{"formula": "HfPd6Bi", "sg": "P4/mmm", "xc": "r²SCAN", "magnitude of the Bi quadrupole coupling constant [MHz]": 120, "frequency of the uppermost Bi NQR line [MHz]": 20.0}
{"formula": "Y6MgRh2", "sg": "Immm", "xc": "r²SCAN", "DOS at EF [per eV per atom]": 0.97}
{"formula": "Ag₇VF₁₂", "sg": "R-3, no. 148", "xc": "r2SCAN shifted to the HSE06 gap", "ordinary-ray index of refraction at a wavelength of 589 nm": 1.24, "refractive index for 589 nm light polarised parallel to the c-axis": 1.78}
{"formula": "CeMgSn", "sg": "Pnma, no. 62", "experimental value": "ordered moment 1.45 μB (for Ce, 2 K, neutron powder diffraction)", "xc": "r²SCAN", "μ_Ce [μB]": 1.35, "μ_Mg [μB]": 0.04, "μ_Sn [μB]": -0.06}
{"formula": "ordered Cs₁.₅K₀.₅CuP", "sg": "Pm, no. 6", "xc": "r2SCAN+rVV10", "calculated Eg [eV]": 0.93}
{"formula": "Hf₂TaN₄", "sg": "Fd-3m, no. 227", "xc": "r²SCAN", "average QTAIM atomic volume of Hf [Å³]": 10.6, "average QTAIM atomic volume of Ta [Å³]": 12.4, "average QTAIM atomic volume of N [Å³]": 13.9}
{"formula": "Sc8N5", "sg": "R-3m", "xc": "r²SCAN", "remark": "metallic, and in good metals electrons carry most of the heat", "carrier thermal conductivity at 300 K according to the Wiedemann–Franz law [W/(m K)]": 21, "Pugh ratio (K/G)": 1.77, "vl [km/s]": 7.56, "sound velocity vT (shear mode) [km/s]": 4.29, "Debye sound velocity vD [km/s]": 4.77, "θD [K]": 582, "minimum lattice thermal conductivity [W/(m K)]": 1.5}
{"formula": "Y₄ScAg₅", "sg": "P4/mmm, no. 123", "xc": "r²SCAN", "average QTAIM charge of Y [e]": 1.59, "average QTAIM charge of Sc [e]": 1.53, "average QTAIM charge of Ag [e]": -1.58}